{"compound": "CuY2B4O10", "space_group": "P21/c", "method": "r²SCAN", "shear modulus [GPa]": 115, "Young's modulus [GPa]": 291, "Poisson ratio": 0.26, "density [g/cm³]": 4.78, "hydrostatic bulk modulus [GPa]": 199, "universal anisotropy index": 0.09}
{"compound": "YGe", "space_group": "I41/amd", "method": "r²SCAN", "shear modulus [GPa]": 32.7, "Young's modulus [GPa]": 86.8, "Poisson ratio": 0.33, "density [g/cm³]": 5.87, "hydrostatic bulk modulus [GPa]": 83.1, "universal anisotropy index": 5.5}
{"compound": "C6H17GeN3S3", "space_group": "P-1", "method": "r²SCAN+rVV10", "shear modulus [GPa]": 7.5, "Young's modulus [GPa]": 19.6, "Poisson ratio": 0.30, "density [g/cm³]": 1.74, "hydrostatic bulk modulus [GPa]": 14.0, "universal anisotropy index": 2.9}
{"compound": "zinc beryllium telluride (Zn3BeTe4)", "space_group": "I-42m", "method": "r²SCAN+rVV10", "shear modulus [GPa]": 28.7, "Young's modulus [GPa]": 73.1, "Poisson ratio": 0.28, "density [g/cm³]": 5.59, "hydrostatic bulk modulus [GPa]": 54.4, "universal anisotropy index": 0.59}
{"compound": "intermetallic Hf6Os7Al16", "space_group": "Fm-3m", "method": "r²SCAN", "shear modulus [GPa]": 76.5, "Young's modulus [GPa]": 200, "Poisson ratio": 0.31, "density [g/cm³]": 10.2, "hydrostatic bulk modulus [GPa]": 176, "universal anisotropy index": 1.4}
{"compound": "BaPtAs", "space_group": "P213", "method": "r²SCAN+rVV10", "shear modulus [GPa]": 24.9, "Young's modulus [GPa]": 67.7, "Poisson ratio": 0.36, "density [g/cm³]": 8.88, "hydrostatic bulk modulus [GPa]": 80.7, "universal anisotropy index": 0.61}
{"compound": "yttrium magnesium zirconium nitride (Y2MgZr3N6)", "space_group": "C2/m", "method": "r²SCAN", "shear modulus [GPa]": 150, "Young's modulus [GPa]": 363, "Poisson ratio": 0.21, "density [g/cm³]": 6.11, "hydrostatic bulk modulus [GPa]": 208, "universal anisotropy index": 0.01}
{"compound": "intermetallic Ca3Ni3Al", "space_group": "Cmcm", "method": "r²SCAN", "shear modulus [GPa]": 29.1, "Young's modulus [GPa]": 75.2, "Poisson ratio": 0.29, "density [g/cm³]": 3.82, "hydrostatic bulk modulus [GPa]": 59.3, "universal anisotropy index": 0.13}
{"compound": "NiGeAs", "space_group": "Pmn21", "method": "r²SCAN", "shear modulus [GPa]": 74.4, "Young's modulus [GPa]": 185, "Poisson ratio": 0.25, "density [g/cm³]": 7.30, "hydrostatic bulk modulus [GPa]": 118, "universal anisotropy index": 1.4}
{"compound": "scandium nickel boride (ScNiB4)", "space_group": "Pbam", "method": "r²SCAN", "shear modulus [GPa]": 155, "Young's modulus [GPa]": 377, "Poisson ratio": 0.21, "density [g/cm³]": 4.66, "hydrostatic bulk modulus [GPa]": 217, "universal anisotropy index": 0.41}
{"compound": "Li2SeO4", "space_group": "R-3", "method": "r²SCAN", "shear modulus [GPa]": 20.7, "Young's modulus [GPa]": 54.7, "Poisson ratio": 0.32, "density [g/cm³]": 2.99, "hydrostatic bulk modulus [GPa]": 51.1, "universal anisotropy index": 0.45}
{"compound": "zirconium copper oxide (Zr3Cu3O)", "space_group": "Fd-3m", "method": "r²SCAN", "shear modulus [GPa]": 68.1, "Young's modulus [GPa]": 178, "Poisson ratio": 0.31, "density [g/cm³]": 7.71, "hydrostatic bulk modulus [GPa]": 155, "universal anisotropy index": 0.00}
{"compound": "thallium vanadium oxide (TlV4O10)", "space_group": "P-1", "method": "r²SCAN+U", "shear modulus [GPa]": 31.1, "Young's modulus [GPa]": 80.5, "Poisson ratio": 0.29, "density [g/cm³]": 4.62, "hydrostatic bulk modulus [GPa]": 45.9, "universal anisotropy index": 2.8}
{"compound": "strontium manganese oxide (SrMn2O6)", "space_group": "P-31m", "method": "r²SCAN+U", "shear modulus [GPa]": 33.4, "Young's modulus [GPa]": 90.5, "Poisson ratio": 0.35, "density [g/cm³]": 4.31, "hydrostatic bulk modulus [GPa]": 96.0, "universal anisotropy index": 3.2}
{"compound": "YPdAuIn", "space_group": "F-43m", "method": "r²SCAN", "shear modulus [GPa]": 20.6, "Young's modulus [GPa]": 58.0, "Poisson ratio": 0.41, "density [g/cm³]": 10.5, "hydrostatic bulk modulus [GPa]": 107, "universal anisotropy index": 0.03}
{"compound": "TaMn2", "space_group": "P63/mmc", "method": "r²SCAN", "shear modulus [GPa]": 115, "Young's modulus [GPa]": 261, "Poisson ratio": 0.13, "density [g/cm³]": 11.3, "hydrostatic bulk modulus [GPa]": 118, "universal anisotropy index": 0.05}
{"compound": "intermetallic MnCoPt2", "space_group": "P4/mmm", "method": "r²SCAN", "shear modulus [GPa]": 89.9, "Young's modulus [GPa]": 233, "Poisson ratio": 0.30, "density [g/cm³]": 14.9, "hydrostatic bulk modulus [GPa]": 191, "universal anisotropy index": 0.74}
{"compound": "yttrium aluminum telluride (YAlTe2)", "space_group": "Pm", "method": "r²SCAN+rVV10", "shear modulus [GPa]": 38.0, "Young's modulus [GPa]": 93.0, "Poisson ratio": 0.22, "density [g/cm³]": 5.82, "hydrostatic bulk modulus [GPa]": 55.7, "universal anisotropy index": 0.50}
{"compound": "Sc2Y2Si2O", "space_group": "I4/mmm", "method": "r²SCAN", "shear modulus [GPa]": 66.5, "Young's modulus [GPa]": 163, "Poisson ratio": 0.23, "density [g/cm³]": 4.12, "hydrostatic bulk modulus [GPa]": 98.6, "universal anisotropy index": 0.19}
{"compound": "intermetallic BaGaSn", "space_group": "P63/mmc", "method": "r²SCAN", "shear modulus [GPa]": 28.4, "Young's modulus [GPa]": 68.5, "Poisson ratio": 0.21, "density [g/cm³]": 5.65, "hydrostatic bulk modulus [GPa]": 38.5, "universal anisotropy index": 0.42}
{"compound": "scheelite gadolinium vanadate", "method": "r²SCAN", "shear modulus [GPa]": 61.3, "Young's modulus [GPa]": 162, "Poisson ratio": 0.32, "density [g/cm³]": 6.18, "hydrostatic bulk modulus [GPa]": 151, "universal anisotropy index": 0.39, "lab value": "GdVO4 (I41/amd): bulk modulus = 114.6 GPa (powder, ultrasonic measurements); GdVO4 (zircon, I41/amd): density = 5.48 g/cm³ (single crystal)"}
{"compound": "intermetallic Mg4RhAg3", "space_group": "P4/mmm", "method": "r²SCAN", "shear modulus [GPa]": 40.8, "Young's modulus [GPa]": 105, "Poisson ratio": 0.28, "density [g/cm³]": 6.35, "hydrostatic bulk modulus [GPa]": 80.7, "universal anisotropy index": 1.0}
{"compound": "Sc6As3SeS2", "space_group": "C2/m", "method": "r²SCAN", "shear modulus [GPa]": 63.0, "Young's modulus [GPa]": 154, "Poisson ratio": 0.22, "density [g/cm³]": 4.50, "hydrostatic bulk modulus [GPa]": 93.0, "universal anisotropy index": 0.43}
{"compound": "rubidium sodium beryllium fluoride (Rb3NaBe2F8)", "space_group": "P-3m1", "method": "r²SCAN", "shear modulus [GPa]": 20.3, "Young's modulus [GPa]": 51.4, "Poisson ratio": 0.27, "density [g/cm³]": 3.53, "hydrostatic bulk modulus [GPa]": 37.2, "universal anisotropy index": 0.64}